formula	symmetry	system	theory	remark	result	experiment
Al2ScYO6	R32	-	r2SCAN meta-GGA	-	cell volume per atom 9.8 A^3/atom	-
Ni3Fe2	-	(001)-oriented film, ≈13-Å-thick layer, film plane {110} in the underlying cubic frame, outermost Ni exchanged for Pd	AM05	-	vacuum work function 4.34 eV	-
BiMgK	P4/nmm	neutral O interstitial defect (O_i), 24-atom simulation cell, with respect to the elemental phases	MACE-MPA-0 (machine-learned potential)	-	E_form -2.66 eV	-
Ge7Si5	P3m1	-	DFT-LDA	doubtful: it includes the strain energy of another functional's geometry	E_f 0.03 eV/atom	-
trigonal Se	-	substitutional As (As_Se), 1 out of 27	r2SCAN+D3(BJ)	-	a 4.252 Å; lattice parameter c 5.033 Å; average distance from the impurity site to the 2 nearest atoms 2.424 Å; volumetric strain based on volume per atom -3.154 %	-
NiRbCl3	P63/mmc	-	r2SCAN+rVV10	-	VRH shear modulus G 9.08 GPa; Young's modulus E in the Hill approximation 24.30 GPa; elastic stiffness constant C11 45.53 GPa; elastic stiffness constant C12 14.92 GPa; elastic stiffness constant C13 9.80 GPa; elastic stiffness constant C33 66.17 GPa	C11 = 37.1 GPa (295 K, Brillouin scattering), C33 = 54.2 GPa (at room temperature, by Brillouin scattering)
In2Al3P3Sb2	Cm	-	r2SCAN meta-GGA	-	conduction-band effective mass 0.38 m_0	-
YPaO4	I41/amd	(110) surface, 3.8 Å film	r2SCAN0	-	valence band maximum below the vacuum level 6.85 eV	-
Cu2La	P6/mmm	La-site Y (Y_La), 1 out of 12	RPBE	-	density of states N(E) averaged over approximately EF ± 0.4 eV 0.662 states/eV per atom	-
AlIn3N4	P3m1	neutral In-site vacancy (V_In) (site 1 of 3), 32-atom simulation cell	DFT (PBE)	-	mean outward displacement of first-shell atoms from the defect site 0.194 Å; largest host-atom relaxation distance 0.348 Å	-
scheelite-type TcRbO4	-	-	DFT (PBEsol)	-	static dielectric constant κ 5.5	-
In2Ag9Au	P4/mmm	In-site Al (Al_In), 1 out of 4	MACE-MPA-0 (machine-learned potential)	-	ΔE_sub 0.04 eV	-
NbTaN	P4/nmm	(100) slab, 6.3 Å thick layer	DFT (PBEsol)	-	vacuum work function 3.70 eV	-
tetragonal γ-AlLiO2	-	(001) slab, 7.8 Å thick layer	WC	-	surface energy 1.86 J m⁻²	-
GaAlO3	R-3	(0001) surface, 17.9 Å film	HSE06@PBE	-	calculated Eg^dir 5.304 eV	GaAlO3 (alloy, R-3c): band gap = 6.45 eV (film, XPS energy-loss onset)
Sn3S4Se2	P-3m1	-	PBE+D3(BJ)	-	E_f -0.47 eV/atom	-
Ni3ZnO4	Pm-3m	-	DFT (PBEsol)	not the ground state	theoretical density 7.092 g/cm3; average nearest-neighbor distance ⟨dNN⟩ 2.075 Å; a 4.151 Å; mean bond length at the Ni site for 6-fold coordination 2.075 Å; mean bond length at the Zn site for 6-fold coordination 2.075 Å	-
Ag2Ru	Fm-3m	(111) slab, 14.4 Å thick layer	DFT (PBEsol)	-	density of states at the Fermi level 0.843 states/eV per atom; spin polarization near the Fermi level -62.29 %; highest spin moment of any atom 1.774 μ_B	-
MnTe	P-3m1	neutral Te self-interstitial (Te_i), 36-atom host supercell, Mn-rich regime	r2SCAN meta-GGA	doubtful: it includes the strain energy of another functional's geometry	E_form 7.09 eV	-
TaZr2C	P63/mmc	neutral C-site vacancy (V_C), 32-atom simulation cell	r2SCAN meta-GGA	-	density of states N(E) averaged over approximately EF ± 0.4 eV 0.778 states/eV per atom	-
NbTa	Pm-3m	-	r2SCAN meta-GGA	-	transverse wave speed cT in a polycrystalline solid 1.991 km/s; θD from elastic constants 254.9 K	Nb0.5Ta0.5 (alloy, Im-3m): Debye temperature = 261 K
Rb2ClI	P4/mmm	-	PET-OMat-S+D3(BJ) (machine-learned potential)	-	cell volume per atom 36.1 A^3/atom	-
GaAlIn4P4As2	P2	As-site S (S_As), 1 out of 4	MACE-MPA-0 (machine-learned potential)	-	ΔE_sub -0.48 eV	-
TaCu3SeS3	R3m	-	DFT-LDA	-	orientationally averaged effective hole mass (harmonic average) 0.700 m_0	-
GeSb2Se4	R3m	-	r2SCAN+rVV10	-	calculated electronic band gap 0.38 eV	-
TiHfGe2Te8	Cm	-	rVV10	-	calculated energy separation between the highest filled and lowest empty states 0.102 eV	-
SnZrS4	P2/m	freestanding sheet, 3 monolayers	DFT-LDA	-	cleaving energy 0.29 J m⁻²	-
Mn2VPO7	Cm	-	PBEsol+U	-	highest spin moment of any atom 4.544 μ_B	-
Sb2STe2	R3m	freestanding sheet, 2 monolayers	HSE06 hybrid DFT	-	calculated Eg^dir 0.578 eV	-
stishovite (SiO2)	P42/mnm	(110) slab, 14.8 Å thick layer	HSE06@PBE	-	E_vac − E_CBM 3.40 eV	SiO2 (phase not stated): electron affinity = 0.9 eV
Ru3Ga	P63/mmc	Al substituting for Ga, 1 in 6	SevenNet-0 (machine-learned potential)	-	ΔE_sub -0.55 eV	-
wurtzite GaP	P63mc	(11-20) slab, 15.3 Å thick layer	optB88-vdW	-	E_vac − E_CBM 3.95 eV	GaP (cubic, F-43m): electron affinity = 4 eV